{"formula": "YScAlN3", "sg": "P3m1", "case": "neutral Sc vacancy (site 1 of 2), 48-atom cell", "xc": "DD-r²SCANH", "remark": "doubtful: the moment doesn't fit the electron count, so bands are partly filled on this k-mesh", "theoretical largest energy gap near the Fermi level [eV]": 0.461, "theoretical energy separation between the highest filled and lowest empty states [eV]": 0.000, "total magnetic moment per cell [μ_B]": 1.5, "maximum site-projected spin moment [μ_B]": 0.193}
{"formula": "Hf2TiS5Se", "case": "neutral Se_S (site 2 of 5) in a sheet, 27-atom supercell", "xc": "HSEsol", "theoretical largest energy gap near the Fermi level [eV]": 1.313, "theoretical energy separation between the highest filled and lowest empty states [eV]": 1.313}
{"formula": "HfGeO4 (hafnium germanate)", "sg": "P-421m, tetragonal", "case": "Ga_Ge, 1/4 substitution", "xc": "rev-vdW-DF2", "theoretical largest energy gap near the Fermi level [eV]": 2.807, "theoretical energy separation between the highest filled and lowest empty states [eV]": 0.000}
{"formula": "tetragonal Al2RaTe4", "sg": "I422, no. 97", "case": "Ra-site Y, 1 out of 4", "xc": "r²SCAN+rVV10", "theoretical largest energy gap near the Fermi level [eV]": 1.478, "theoretical energy separation between the highest filled and lowest empty states [eV]": 0.000}
{"formula": "CuSiO3", "sg": "Pmma", "case": "P substituting for Si, 12.5% P", "xc": "HSE06+D3(BJ)", "remark": "not the ground state; doubtful", "theoretical largest energy gap near the Fermi level [eV]": 3.059, "measured": "undoped CuSiO3 (dehydrated dioptase, R-3): band gap = 3.52 eV (powder, 300 K, UV-VIS reflectance)"}
{"formula": "ordered CdSe0.125Te0.875", "sg": "R3m, rhombohedral", "xc": "TASK", "theoretical largest energy gap near the Fermi level [eV]": 1.651, "theoretical energy separation between the highest filled and lowest empty states [eV]": 1.651}
{"formula": "wurtz-stannite Ag2CdGeS4", "case": "As_S (site 2 of 3), 1/16 substitution", "xc": "HSE06 hybrid DFT", "theoretical largest energy gap near the Fermi level [eV]": 0.908, "theoretical energy separation between the highest filled and lowest empty states [eV]": 0.908, "total magnetic moment per cell [μ_B]": 1, "maximum site-projected spin moment [μ_B]": 0.332, "measured": "undoped Ag2CdGeS4 (orthorhombic, Pna2_1, Pna21): band gap = 2.32 eV"}
{"formula": "Cs2InCrBr6", "sg": "Fm-3m, cubic", "case": "neutral V_Br, 30-atom supercell", "xc": "DD-RSH-CAM", "remark": "not the ground state", "theoretical largest energy gap near the Fermi level [eV]": 2.368, "theoretical energy separation between the highest filled and lowest empty states [eV]": 2.368, "total magnetic moment per cell [μ_B]": 10, "maximum site-projected spin moment [μ_B]": 3.740}
{"formula": "Ag4HgGe2S7", "sg": "Cc, monoclinic", "xc": "DD-r²SCANH", "theoretical largest energy gap near the Fermi level [eV]": 1.785, "theoretical energy separation between the highest filled and lowest empty states [eV]": 1.785}
{"formula": "In2TiO5 (indium titanate)", "sg": "Cmcm, orthorhombic", "case": "neutral V_O (4-fold site), 32-atom supercell", "xc": "DFT-LDA", "theoretical largest energy gap near the Fermi level [eV]": 1.347, "theoretical energy separation between the highest filled and lowest empty states [eV]": 1.347}
{"formula": "CaLa2HfO6", "sg": "R3, rhombohedral", "case": "Bi_Hf, 1/4 substitution", "xc": "r2SCAN meta-GGA", "theoretical largest energy gap near the Fermi level [eV]": 2.895, "theoretical energy separation between the highest filled and lowest empty states [eV]": 0.419}
{"formula": "BaCa2As2O8", "sg": "R-3, rhombohedral", "case": "neutral V_Ca, 26-atom supercell", "xc": "r2SCAN meta-GGA", "theoretical largest energy gap near the Fermi level [eV]": 4.295, "theoretical energy separation between the highest filled and lowest empty states [eV]": 0.000}
{"formula": "ordered Si0.5Ge0.375Sn0.125", "sg": "Cmm2, orthorhombic", "case": "B_Si (next to 1 Ge, 2 Si and 1 Sn), 1/16 substitution", "xc": "r2SCAN meta-GGA", "theoretical largest energy gap near the Fermi level [eV]": 0.238, "theoretical energy separation between the highest filled and lowest empty states [eV]": 0.000}
{"formula": "Mg2Hg2ZnS5", "sg": "Cm, monoclinic", "xc": "HSE06 hybrid DFT", "theoretical largest energy gap near the Fermi level [eV]": 2.136, "theoretical energy separation between the highest filled and lowest empty states [eV]": 2.136}
{"formula": "Mg3ZnO4", "sg": "P-43m", "xc": "TPSSh", "theoretical largest energy gap near the Fermi level [eV]": 3.747, "theoretical energy separation between the highest filled and lowest empty states [eV]": 3.747}
{"formula": "wurtzite-stannite MgCu2SiS4", "case": "Pd_Cu, 1/8 substitution", "xc": "HSE06 hybrid DFT", "theoretical largest energy gap near the Fermi level [eV]": 1.479, "theoretical energy separation between the highest filled and lowest empty states [eV]": 1.414, "total magnetic moment per cell [μ_B]": 1, "maximum site-projected spin moment [μ_B]": 0.572, "measured": "undoped MgCu2SiS4 (Pmn21): band gap = 3.2 eV (powder, UV/Vis/NIR diffuse reflectance)"}
{"formula": "Cs2TeI4", "sg": "I4/mmm, tetragonal", "case": "Sb_Te, 1/4 substitution", "xc": "DD-r²SCANH", "theoretical largest energy gap near the Fermi level [eV]": 3.109, "theoretical energy separation between the highest filled and lowest empty states [eV]": 3.109, "total magnetic moment per cell [μ_B]": 1, "maximum site-projected spin moment [μ_B]": 0.585}
{"formula": "ZrCl2I2", "sg": "P2/c", "case": "Br substituting for Cl, 1 in 12", "xc": "r²SCAN+D3(BJ)", "theoretical largest energy gap near the Fermi level [eV]": 2.395, "theoretical energy separation between the highest filled and lowest empty states [eV]": 2.395}
{"formula": "MgZnGa2Al2O8", "sg": "Imm2", "case": "neutral Mg-on-Ga antisite, 28-atom cell", "xc": "WC", "theoretical largest energy gap near the Fermi level [eV]": 3.640, "theoretical energy separation between the highest filled and lowest empty states [eV]": 0.000}
{"formula": "wolframite-type gallium niobate", "case": "vanadium at the Nb position, 1/8 substitution", "xc": "HSE06 hybrid DFT", "theoretical largest energy gap near the Fermi level [eV]": 4.098, "theoretical energy separation between the highest filled and lowest empty states [eV]": 4.098}
{"formula": "Ge3As2P", "sg": "C2/m, monoclinic", "xc": "HSE06+D3(BJ)", "theoretical largest energy gap near the Fermi level [eV]": 0.989, "theoretical energy separation between the highest filled and lowest empty states [eV]": 0.989}
{"formula": "Ba2HgSb2", "sg": "Cmc21, orthorhombic", "xc": "r²SCAN+rVV10", "theoretical largest energy gap near the Fermi level [eV]": 0.265, "theoretical energy separation between the highest filled and lowest empty states [eV]": 0.265}
{"formula": "BaZn2Si2O7", "sg": "Cmcm, orthorhombic", "case": "Sb_Si, 1/4 substitution", "xc": "HSE06 hybrid DFT", "theoretical largest energy gap near the Fermi level [eV]": 2.081, "theoretical energy separation between the highest filled and lowest empty states [eV]": 1.492, "total magnetic moment per cell [μ_B]": 1, "maximum site-projected spin moment [μ_B]": 0.212}
{"formula": "CuFeBr2I2", "sg": "C2, monoclinic", "xc": "r²SCANh", "remark": "not the ground state", "theoretical largest energy gap near the Fermi level [eV]": 1.327, "theoretical energy separation between the highest filled and lowest empty states [eV]": 1.327, "maximum site-projected spin moment [μ_B]": 3.840}
{"formula": "In6Se5S", "sg": "P3m1, trigonal", "case": "P_S, 1/4 substitution", "xc": "HSE06+D3(BJ)", "theoretical largest energy gap near the Fermi level [eV]": 0.727, "theoretical energy separation between the highest filled and lowest empty states [eV]": 0.116, "total magnetic moment per cell [μ_B]": 1, "maximum site-projected spin moment [μ_B]": 0.235}
{"formula": "gamma-tellurium dioxide", "case": "vanadium at the Te position, 1/8 substitution", "xc": "HSE06 hybrid DFT", "remark": "doubtful", "theoretical largest energy gap near the Fermi level [eV]": 2.979, "measured": "undoped TeO2 (amorphous): optical gap = 3.44 eV"}
{"formula": "pyrite-type GeN2", "case": "F_N, 3.12% F-doped", "xc": "optB86b-vdW", "theoretical largest energy gap near the Fermi level [eV]": 2.206, "theoretical energy separation between the highest filled and lowest empty states [eV]": 2.206}
{"formula": "trigonal GST-147", "xc": "r²SCANh", "theoretical largest energy gap near the Fermi level [eV]": 0.571, "theoretical energy separation between the highest filled and lowest empty states [eV]": 0.571, "measured": "GeSb4Te7 (amorphous): optical gap = 0.5 eV (film, optical transmission)"}
{"formula": "ordered In0.625Ga0.375Se", "sg": "P3m1, trigonal", "xc": "r²SCAN+D3(BJ)", "theoretical largest energy gap near the Fermi level [eV]": 0.866, "theoretical energy separation between the highest filled and lowest empty states [eV]": 0.866}
{"formula": "In2GaP2As", "sg": "Cm, monoclinic", "case": "neutral V_Ga, 36-atom supercell", "xc": "r2SCAN meta-GGA", "theoretical largest energy gap near the Fermi level [eV]": 0.869, "theoretical energy separation between the highest filled and lowest empty states [eV]": 0.000}
{"formula": "BaV2O6 (barium metavanadate)", "sg": "C2/m, monoclinic", "case": "F_O (site 2 of 3), 1/36 substitution", "xc": "CAM-B3LYP", "remark": "doubtful", "theoretical largest energy gap near the Fermi level [eV]": 3.630, "theoretical energy separation between the highest filled and lowest empty states [eV]": 3.630}
{"formula": "chalcopyrite silver indium sulfide", "sg": "I-42d, tetragonal", "case": "Zr_In, 25% Zr-doped", "xc": "DD-RSH-CAM", "remark": "doubtful: the moment doesn't fit the electron count, so bands are partly filled on this k-mesh", "theoretical largest energy gap near the Fermi level [eV]": 1.911, "theoretical energy separation between the highest filled and lowest empty states [eV]": 0.000, "total magnetic moment per cell [μ_B]": 0.750, "maximum site-projected spin moment [μ_B]": 0.349, "measured": "undoped AgInS2 (chalcopyrite, I-42d): band gap = 1.9 eV (direct, at unspecified low temperature, electroreflectance)"}